Calculated properties

With HSE06 hybrid DFT, we obtain for HfGeSe₃ (space group Pnma, #62) a computed E_g^dir of 1.32 eV. Calculations on Ca₇TiRu₁₆O₄₈ (space group P31m, #157) with r2SCAN meta-GGA yield a heat of formation of -1.6 eV atom⁻¹. Calculations on Ba₂SiSe₂S₂ (space group P2₁/m, #11) with an estimate of Ce³⁺'s light (PBEsol ΔSCF and a learned potential's force constants, scaled to measurement) yield an estimated E_em (Ce³⁺, 5d→4f) of 2.98 eV. Calculations on a (101̄0) slab of Cr₃AlC₂ (space group P6₃/mmc, #194) with RPBE yield an E_ads(H) from RPBE of -0.33 eV. Calculations on a (0001) slab of Mn5Si3-type Y₅Si₃ with r2SCAN meta-GGA yield an adsorption energy of intact CH₄ (r²SCAN) of -0.29 eV. With HSE06+D3, we obtain for Zr₂Se₃S₃ (space group Pm, #6) a computed E_g^dir of 1.19 eV, a computed band gap including spin-orbit coupling of 1.05 eV, a ρ of 4.97 g/cm3 and an energy above the lowest-energy combination of other phases of 55 meV per atom. Calculations on Y6MnBi2 (space group P-62m) with r2SCAN+rVV10 yield a ρ of 6.44 g/cm3, an energy above the lowest-energy combination of other phases of -48 meV per atom, an energy of cohesion of 4.44 eV atom⁻¹ and a DOS(E_F) of 0.30 per eV per atom. With r2SCAN+rVV10, we obtain for HfZr₃N₂ (space group P3̄m1, #164) a computed band gap of 0.0 eV. Calculations on Cuᵢ in ScWN₃ (space group R3c, #161) with r2SCAN meta-GGA yield a volume change on inserting one Cu atom of 13.8 Å^3 and a change in total magnetic moment of the cell on adding one Cu atom of 0.00 Bohr magnetons. Calculations on Oᵢ in ZnIn₂SnSb₄ (space group I4̄2m, #121) with the study of a defect (r2SCAN, against HSE06's band edges) yield a defect formation energy at mid-gap under the most favorable growth conditions of 1.67 eV and a midgap interstitial formation energy E_form relative to the elemental phase of -1.20 eV. Calculations on Mg₈Zn₈Si₁₆SbAs₃₁ (space group P1, #1) with r2SCANh yield a heat of formation of -0.3 eV atom⁻¹. With r2SCAN meta-GGA, we obtain for the (10-10) surface of BaGa12O19 (space group P63mc) a specific surface energy of 1.7 J/m2. Calculations on tetragonal yttrium dicarbide (space group I4/mmm, #139) (compare: mixture) with BEEF-vdW yield a DFT formation energy E_form (BEEF-vdW) of -0.271 eV atom⁻¹, a Bayesian error estimate for the energy of formation (BEEF-vdW) of 0.169 eV atom⁻¹, an ensemble spread of the energy of decomposition into competing phases of 42 meV per atom and a share of ensemble functionals that energetically favor it over the mixture of competing phases of 15 %. In experiments on YC2 (I4/mmm), the formation enthalpy is -27 kcal/mol (298 K). Calculations on Ba₅As₃ (space group P6₃/mcm, #193) with r2SCAN meta-GGA yield a volume per atom of 38 Å^3/atom. Calculations on a (101̄3) slab of ZrMoN₂ (space group P6₃/mmc, #194) with r2SCAN meta-GGA yield a specific surface energy of 1.3 J/m2. With r2SCAN meta-GGA, we obtain for Sr₂P₂S₆ (space group P2₁/c, #14) a r2SCAN electronic dielectric constant of 4.53. Calculations on MgZn₃O₄ (space group Pmn2₁, #31) with r2SCAN meta-GGA yield a heat of formation of -1.9 eV atom⁻¹. Calculations on Y₃RhGa₃ (space group Cmcm, #63) with r2SCAN meta-GGA yield a ρ of 6.43 g/cm3, an energy above the lowest-energy combination of other phases of 68 meV per atom, an energy of cohesion of 4.53 eV atom⁻¹ and a DOS(E_F) of 0.63 per eV per atom. Calculations on Ga₄SnSb₂Te (space group I4̄, #82) (carriers: holes) with HSE06 hybrid DFT yield a smallest principal hole effective mass (HSE06) of 0.19 m_0, a HSE06-calculated hole mass m_h along the highest-mass direction of 0.37 m_0, an assured HSE06 hole DOS effective mass of 0.18 m_0, a p-type Fermi surface complexity factor calculated with the HSE06 hybrid functional of 0.7, an assured hole Fermi surface complexity factor (HSE06) of 0.7 and a smallest HSE06 direct gap between the top two valence bands near the band edge of 0.11 eV. With r2SCAN+rVV10, we obtain for a (112̄0) slab of ZnAlSbTe (space group R3m, #160) an ionization potential of 5.2 eV. Calculations on anti-ThCr2Si2-type Er₂BiO₂ with r2SCAN meta-GGA yield a crystal elongation from the Wulff construction of 1, a Wulff shape flatness of 1.062, a fraction of the Wulff shape covered by the predominant {hkl} family of 38 %, a Wulff-shape surface energy Σγ_hkl A_hkl/ΣA_hkl of 0.93 J/m2, a nanoparticle formation energy (size 5 nm) of -2.857 eV atom⁻¹ and a sphericity Ψ of the equilibrium particle shape of 0.92. Calculations on Zr₂CdSn₃ (space group Pmma, #51) (without spin polarization) with r2SCAN meta-GGA yield a computed band gap of 0.0 eV. Calculations on Ag₂(NO₃)Br (space group Pnma, #62) with r2SCAN meta-GGA yield a ρ of 5.34 g/cm3, an energy above the lowest-energy combination of other phases of 0 meV per atom and an energy of cohesion of 3.24 eV atom⁻¹. Measurements on Ag2(NO3)Br (Pnma) find a density of 5.2 g/cm³ (single crystal). Calculations on RuTe₈S₇O₃₂ (space group P1, #1) with r2SCAN meta-GGA yield a magnetic moment per atom of 0.1 Bohr magnetons per atom.